First-principles data

Crystal & Space group & measured & Theory & Remark & Result \\
\hline
BaLaGe3 & I-42d & - & r2SCAN & - & mass per unit volume 5.65 g/cc; decomposition energy (negative if stable) 44 meV atom⁻¹; cohesive energy per atom 4.25 eV per atom; N(E$_F$) 0.34 per eV per atom \\
HfZn3 & P-3m1 & - & r2SCAN & - & net magnetic moment μ 0.00 Bohr magnetons per atom \\
molybdenum(III) oxide (Mo$_2$O$_3$) & Pbcn & - & r2SCAN & - & E$_{form}$ -1.78 eV per atom \\
ZnGaN2 & P-3m1 & - & r2SCAN & - & E$_{form}$ -0.22 eV per atom \\
Ba₂CuTaTe₅ & Pm & - & r2SCAN & - & volume per atom 38.3 Å³ per atom \\
1T-iridium ditelluride & - & IrTe2 (C2): volume 23.77 Å³/atom (100 K, diffraction) & r²SCAN+rVV10 & - & volume per atom 24.4 Å³ per atom \\
MnFeRu$_2$ & Pmm2 & - & r2SCAN & - & bulk modulus B 203 GPa \\
Sc$_4$Ni$_2$In$_3$Si & Cmmm & - & r2SCAN & the magnetic order is undecided & largest local moment 0.36 Bohr magnetons; J$_s$ 0.01 T; absolute spin polarisation at the Fermi level 2 %; energy of the lowest non-ferromagnetic order relative to the ferromagnetic state 0.0 meV per magnetic atom \\